Computed values

According to r2SCAN meta-GGA, TaCuAuAgTe4 (space group P222) has a formation energy per atom of -0.3 eV atom⁻¹. According to MS1, PdPt2Sb2 (space group R-3m) has a formation energy per atom of -0.5 eV atom⁻¹. According to optB88-vdW, CaGe2Ir2 (space group I4/mmm) has a formation energy per atom of -0.5 eV atom⁻¹. At the HSE06 hybrid DFT level, RuCaBa2O6 (space group I4/m) (remark: not the ground state) shows a formation energy per atom of -2.2 eV atom⁻¹. According to PET-MAD-S 1.6 (machine-learned potential), Cd4SbAsI2 (space group I-4) has a formation energy per atom of -0.4 eV atom⁻¹. At the DFT-LDA level, CdLiCsF6 (space group P312) shows a formation energy per atom of -2.1 eV atom⁻¹. At the DFT (PBEsol) level, Mo6Ta2Ti (space group P-31m) shows a formation energy per atom of -0.1 eV atom⁻¹. At the r2SCAN meta-GGA level, KSbTe2 (space group R3m) shows a formation energy per atom of -0.6 eV atom⁻¹. According to HSE06 hybrid DFT, Zn5S2SeTe2 (space group R3m) has a formation energy per atom of -0.8 eV atom⁻¹. At the HSE06 hybrid DFT level, PbSnAu2Cu2O4 (space group C2) shows a formation energy per atom of -0.6 eV atom⁻¹. According to DFT (PBEsol), NaNbSe3 (space group R-3) has a formation energy per atom of -0.8 eV atom⁻¹. According to SG4, TaMgN2 (space group I4_1/amd) has a formation energy per atom of -1.2 eV atom⁻¹. At the HSE06 hybrid DFT level, ZnAuZr2 (space group Pmmm) shows a formation energy per atom of -0.4 eV atom⁻¹. At the HSE06 hybrid DFT level, CaPdAuAg (space group I-4m2) (remark: doubtful: it includes the strain energy of another functional's geometry) shows a formation energy per atom of -0.5 eV atom⁻¹. At the DFT (PBEsol) level, InSc2O (space group R-3m) shows a formation energy per atom of -1.8 eV atom⁻¹. According to rVV10, HfW3Se7Te (space group P3m1) has a formation energy per atom of -0.5 eV atom⁻¹. At the DFT-LDA level, CaAuSb (space group P63mc) shows a formation energy per atom of -0.9 eV atom⁻¹. At the OFR2 level, Ti3ReCo2 (space group P4/mmm) shows a formation energy per atom of -0.4 eV atom⁻¹. At the SCAN+rVV10 level, PbAlBHfSe6 (space group R3) shows a formation energy per atom of -0.7 eV atom⁻¹. At the HSE06+D3(BJ) level, In3BiSe6 (space group Pm) shows a formation energy per atom of -0.6 eV atom⁻¹. According to r2SCAN+D3(BJ)-ATM, β-ZrBaP2O8 has a formation energy per atom of -3.1 eV atom⁻¹. At the DFT-LDA level, SrLi4As2 (space group R-3m) shows a formation energy per atom of -0.9 eV atom⁻¹. According to DFT (PBEsol), Co4IrHf (space group F-43m) has a formation energy per atom of -0.3 eV atom⁻¹. At the DFT (PBEsol) level, Ag2MgGeS4 (space group P-42m) shows a formation energy per atom of -0.5 eV atom⁻¹. According to r2SCAN meta-GGA, BeAuAs (space group P6_3mc) has a formation energy per atom of -0.1 eV atom⁻¹. At the DFT-LDA level, PdCaAs2O6 (space group R3) (remark: doubtful: it includes the strain energy of another functional's geometry) shows a formation energy per atom of -1.5 eV atom⁻¹. According to HSE06 hybrid DFT, Ni7CoTi4 (space group P2/m) has a formation energy per atom of -0.2 eV atom⁻¹. According to DFT-LDA, NbWGeSi3 (space group Cm) (remark: doubtful: it includes the strain energy of another functional's geometry) has a formation energy per atom of -0.4 eV atom⁻¹. At the TM level, L21 AlCo2Mn shows a formation energy per atom of -0.4 eV atom⁻¹. In experiments on AlCo2Mn (alloy, Pm-3m), the formation enthalpy is -110.4 kJ/mol, or -0.2861 eV/atom (298 K, high-temperature direct synthesis calorimetry). At the AM05 level, Ga2PdPt3Y2 (space group P3m1) shows a formation energy per atom of -1.0 eV atom⁻¹. At the MACE-MPA-0 (machine-learned potential) level, SnZrScN (space group P6_3mc) shows a formation energy per atom of -1.2 eV atom⁻¹. At the HSE06 hybrid DFT level, rock salt lead(II) sulfide (remark: doubtful: it includes the strain energy of another functional's geometry) shows a formation energy per atom of -0.6 eV atom⁻¹. In experiments on PbS (Fm-3m), the formation enthalpy is -100.4 kJ/mol (298 K).